Calculated properties

r2SCAN predicts that tetragonal CuAgAu2 [P4/mmm] has a net magnetic moment of 0.0 μB per atom.
When ThNiSn (F-43m) is measured, the volume is 23.35 Å³/atom (diffraction). r2SCAN gives cubic ThNiSn [F-43m] a volume of 24 Å³ per atom.
band alignment (HSE06, as a correction to r²SCAN+rVV10) gives tetragonal Ba2CaTi3O9(001) surface [P4/mmm] (remark: from the mean of two faces 3.3 eV apart; about 1.8 eV more on a face of like energy; the crystal distorts in a learned potential) a margin for making oxygen at pH 7 by HSE06 of -0.07 eV.
the study of doping limits (r²SCAN+rVV10, against HSE06's band edges) gives orthorhombic In2AlP3 [Imm2] a p-type doping limit above the valence-band top of -0.25 eV and a n-type doping limit below the conduction-band bottom of -0.23 eV.
r2SCAN predicts that ZrSb2 [Pnma] has a bulk modulus of 91 GPa.
r²SCAN+rVV10 gives Sr8AuBi5 [I-4] a shear modulus of 18 GPa and a Young's modulus of 46 GPa.
In experiments on GaAs (F-43m), the volume is 22.59 Å³/atom (diffraction). r²SCAN+rVV10 gives wurtzite GaAs [P63mc] a volume of 22 Å³ per atom.
r2SCAN predicts that tetragonal CaNi2Ge3 [I4/mmm] has a net magnetic moment of 0.0 μB per atom.
QSGW predicts that monoclinic Sn3O4 [P21/c] has a least direct gap by QSGW of 3.83 eV.
the Bethe-Salpeter equation (on r²SCAN's bands) predicts that wadeite-type Rb2SnSi3O9 has a binding energy of the lowest singlet exciton by the Bethe-Salpeter equation of 1.043 eV, a height of the first bright exciton above the lowest singlet of 223 meV, a separation of the lowest singlet from the first that isn't dark of 223 meV, a total oscillator strength of the first bright exciton of 0.28 per nm³, a best-polarised oscillator strength of the first bright exciton of 0.8 per nm³ and a height of the lowest singlet exciton above the lowest triplet of 289.2 meV.
r2SCAN predicts that cubic ErMnNi4 [F-43m] (remark: 4f moments left out) has a largest atomic moment of 4.11 μB, a magnetisation of 0.82 T, a size of the spin polarisation at Fermi level of 72 % and a lead of parallel spins over the best other order of 90 meV per magnetic atom.
r2SCAN gives cubic Cu6TiVSe8 [F-43m] a shear modulus of 21 GPa and a Young's modulus of 52 GPa.
r2SCAN predicts that tetragonal MgHgS2 [P-4m2] has a binding energy of a hydrogen-like donor of 20.0 meV, an orbital radius of a hydrogen-like donor of 29.8 Å and a static permittivity that screens a point charge of 12.1.
r²SCAN0 predicts that cubic BaSr26O27 [Fm-3m] has a theoretical band gap of 5.7 eV.
PBEsol predicts that hexagonal Zr3Ga3C5 [P63/mmc] has a formation energy of -0.3 eV per atom.
r2SCAN gives monoclinic CuNbTe2(10-1) surface [P21/m] a surface energy of 0.2 J/m².